With HISS, we obtain for the Ga_{Si} defect in hexagonal BaZnSi in P63/mmc (25% Ga-doped) an electronic DOS in a window of about ±0.4 eV centered on the Fermi energy of 0.285 states/eV per atom.
With HSE06, we obtain for a 2D sheet of rhombohedral Ag2MoBr6 in R-3 (2 monolayers) a maximum local spin moment of 1.748 μ_B.
Calculations on an orthorhombic La3Zn2Sn2(100) slab in Immm (8.9 Å thick film) with r²SCAN+SOC yield an electronic DOS in a window of about ±0.2 eV centered on the Fermi energy of 1.036 states/eV per atom.
Calculations on Si substituting for Ga in BaZnGa in P-6m2 (1 in 8) with r2SCAN yield a unit-cell parameter a of 4.379 Å, a cell length c of 5.141 Å, an average nearest-neighbor distance at the 3-coordinate dopant site of 2.455 Å and a ΔV/V (per-atom volumes) of -0.764 %.
With r²SCAN+D3(BJ)+SOC, we obtain for orthorhombic Al3B2As5 in Imm2 a theoretical bandgap energy of 0.96 eV.
Calculations on tetragonal TaNb3Mn2In2 in I4/mmm with MACE-MPA-0 (machine-learned potential) yield a B0 of 127 GPa.
With PBEsol, we obtain for triclinic H8CdCuO4Cl4 in P-1 a unit-cell parameter a of 3.985 Å, a cell parameter along the b axis of 6.977 Å and a cell length c of 8.426 Å.
Calculations on a 2D sheet of monoclinic W2SeTe3 in Pm (1-layer) with r²SCAN+rVV10 yield an electronic DOS in a window of about ±0.2 eV centered on the Fermi energy of 0.158 states/eV per atom.
With HSE06+D3, we obtain for a 2D sheet of monoclinic InAlCl6 in C2 (4 monolayers) a cleavage energy Ecl of 0.14 J/m².
Calculations on tetragonal PrCu9Cd2 in P4/mbm with PBEsol yield a unit-cell parameter a of 8.302 Å, a cell length c of 4.953 Å, a density ρ of 9.123 g/cm^3, a mean distance to the closest neighbouring atom of 2.546 Å and a minimum nearest-neighbour distance of 2.441 Å. When it is measured, a = 8.49, c = 4.982 Å (single crystal, single-crystal X-ray diffraction).
With PBEsol, we obtain for the V_{Sc}× defect in cubic ScPdZn4 in F-43m (24-atom simulation cell, with respect to the elemental phases) a formation enthalpy of 1.22 eV.
With r²SCAN+D3(BJ)-ATM, we obtain for the Te_{S} defect (site 1 of 4) in monoclinic AgHgPS4 in Pc (1/16 substitution) a theoretical max. energy gap near EF of 1.676 eV and a theoretical HOMO-LUMO gap of 1.676 eV. In the lab, undoped AgHgPS4 (Pc) shows a band gap of 2.63 eV (optical band gap).